TiSSe in No. 164 by GFN1-xTB (tight binding) (remark: doubtful: it relaxed to a cell whose proportions differ from the given one's by over 8%) => density of states within about 0.4 eV of the Fermi level 0.779 states/eV per atom
ordered Sn1.5Ge0.5C in No. 156, C-site N (site 2 of 2), 12.5% N substitution by DFT-PBEsol => lattice constant a 3.771 Å, lattice constant c 9.592 Å, mean distance from the doped site to its 4 nearest neighbours 2.265 Å, change in volume per atom 0.885 %
BeTe in No. 216 by DFT-HSE06 => theoretical smallest direct gap 4.478 eV [experiment: smallest direct gap = 4.1 eV (298 K)]
ε-GaTe, 2D sheet, 2 ML by HSE06@PBE => theoretical smallest direct gap 1.891 eV [experiment: GaTe (P63/mmc): smallest direct gap = 1.45 eV (film, optical transmission)]
HfS2 in No. 12 by HSE06@PBE => theoretical band gap 1.72 eV [experiment: HfS2 (P-3m1): band gap = 2.0 eV (indirect)]
HfNbTi2O8 in Cmm2, neutral O vacancy (site 1 of 4), 24-atom cell by DFT-PBEsol (remark: doubtful) => density of states within about 0.4 eV of the Fermi level 0.369 states/eV per atom, spin polarisation near the Fermi level 39.16 %
HfZrTi2O8 in P1 by DFT-PBEsol => formation energy -3.36 eV/atom
ordered SnTe0.25S0.75Se in No. 156, 2D sheet, 2 ML by optB86b-vdW => ionization potential 6.03 eV
TaMoS3Te in No. 156, neutral vacancy on the Te sublattice, 24-atom simulation cell by r2SCAN+D3(BJ) (remark: doubtful) => density of states within about 0.4 eV of the Fermi level 0.430 states/eV per atom
PdSeS in No. 198 by PET-OMAD-S (machine-learned potential) (remark: doubtful: the cell and its end members may not have kept one structure) => energy of mixing from PdSe2 and PdS2 in the Pa-3 structure 16.62 meV/atom
tetragonal rutile VO2 (001) surface, film thickness 7.0 Å by AM05 (remark: doubtful: it includes the strain energy of another functional's geometry) => surface energy 1.28 J/m2
GeSi3C3Sn in No. 156 by PET-OMat-S (machine-learned potential) => elastic constant C44 78.35 GPa, Poisson's ratio (Hill average) 0.243, Vickers hardness (empirical estimate) 12.21 GPa